Calculated properties

fcc Ar (space group Fm-3m), +1.6% biaxial strain in the (111) plane, other dimensions held
functional: rVV10
energy difference ΔE with respect to the unstrained lattice: 0.425 meV per atom
average in-plane normal stress (+ tensile, − compressive): 0.172 GPa

Ba4Zr3O10 (space group I4/mmm)
functional: MACE-MPA-0 (machine-learned potential)
cell volume per atom: 16.3 Å³/atom

SrIn (space group Cmcm)
functional: PET-OMAD-S (machine-learned potential)
VRH shear modulus G: 17.25 GPa
aggregate Young's modulus Y (VRH): 42.63 GPa
energy relative to the R-3m phase: -103.3 meV per atom
Voigt-Reuss-Hill Poisson ratio ν_VRH: 0.236
polycrystalline P-wave velocity: 3.186 km s⁻¹
polycrystalline shear wave velocity: 1.873 km s⁻¹

Mo2Ir3Co3 (space group Pm), +1.5% uniaxial strain along [100]
functional: mTASK
remark: doubtful
computed bandgap energy: 0.00 eV

BaP2O6 (space group C2/c)
functional: SevenNet-0 (machine-learned potential)
formation energy per atom: -2.42 eV atom⁻¹

Lu3HfZn2Al6 (space group R3m)
functional: PET-OMat-S (machine-learned potential)
cell volume per atom: 18.5 Å³/atom

WPd6Au2 (space group C2/m)
functional: HSE12s
cell volume per atom: 15.3 Å³/atom

La4CoAg2 (space group C2/m), at 6 GPa
functional: PBEsol
density of states N(E) averaged over approximately E_F ± 0.2 eV: 0.931 states/eV per atom

GeSnC (space group Imma)
functional: PET-OMat-S (machine-learned potential)
configurational energy (I41md ordering taken as zero): -163.2 meV per atom

WMoPd4 (space group P4/mmm)
functional: r2SCAN
cell volume per atom: 15.0 Å³/atom

Y2CoNi4Si3 (space group P-4m2), -1% uniaxial strain along [100]
functional: PBEsol
density of states N(E) averaged over approximately E_F ± 0.2 eV: 0.829 states/eV per atom
spin polarisation of the electronic states near the Fermi level: -21.26 %
highest spin magnetic moment among all atomic sites: 1.465 Bohr magnetons
energy difference ΔE with respect to the unstrained lattice: 0.807 meV per atom
longitudinal stress in uniaxial tension (+) or compression (−): -1.414 GPa

TiTaCo3Ir (space group R3m)
functional: r2SCAN
density: 12.27 g/cc
mean nearest-neighbour (NN) spacing: 2.506 Å
a-axis length: 4.677 Å
unit-cell parameter c: 12.81 Å
average distance from the Ir site to its 6 nearest neighbors: 2.527 Å

Rh3ReAs4 (space group Pm)
functional: r2SCAN+SOC
density of states N(E) averaged over approximately E_F ± 0.2 eV: 0.486 states/eV per atom

BaSrIn4O8 (space group Pm), at 12 GPa
functional: r2SCAN
hole eff. mass (directional harmonic avg.): 1.390 m₀

cubic HfO2 (space group Fm-3m)
functional: r2SCAN
formation energy per atom: -3.85 eV atom⁻¹
measured: HfO2 (phase not stated): formation enthalpy -271 kcal/mol (298 K)

CrMoIr2 (space group P2/m)
functional: OFR2
formation energy per atom: -0.23 eV atom⁻¹

ScTi5N6 (space group C2/m)
functional: PET-MAD-S 1.6 (machine-learned potential)
remark: without LO-TO splitting
top zone-centre optical mode: 592 1/cm

Co2AlSi2 (space group P-3m1)
functional: HSE06
elastic stiffness coefficient c33: 453.6 GPa
elastic stiffness coefficient c44: 88.71 GPa
Voigt-Reuss-Hill Poisson ratio ν_VRH: 0.270
polycrystalline P-wave velocity: 7.916 km s⁻¹
polycrystalline shear wave velocity: 4.444 km s⁻¹
Debye characteristic temperature from elastic data: 645.6 K

Pt7AuSn (space group Imm2)
functional: MACE-MPA-0 (machine-learned potential)
lowest zone-center optical phonon frequency (negative if imaginary): 63.03 1/cm

Ga2S3 (space group R-3m), at 1.5 GPa
functional: rVV10
cell volume per atom: 18.9 Å³/atom
measured: Ga2S3 (Cc) at ambient pressure: volume 21.34 Å³/atom (294 K, diffraction)

CsCl-type MnRh
functional: BEEF-vdW
cell volume per atom: 14.2 Å³/atom
measured: volume 14.20 Å³/atom (diffraction)

WRu4 (space group I4/m), on the lattice of WAl4
functional: OFR2
density of states N(E) averaged over approximately E_F ± 0.2 eV: 1.192 states/eV per atom

MgSn5S6 (space group C2/m)
functional: r2SCAN
computed bandgap energy: 0.48 eV

In5AlN4P2 (space group R3)
functional: PET-OMAD-S (machine-learned potential)
elastic stiffness coefficient c44: 35.84 GPa
Voigt-Reuss-Hill Poisson ratio ν_VRH: 0.315
theoretical Vickers hardness (H_v, empirical model): 6.371 GPa
polycrystalline P-wave velocity: 5.242 km s⁻¹
polycrystalline shear wave velocity: 2.722 km s⁻¹
Debye characteristic temperature from elastic data: 349.5 K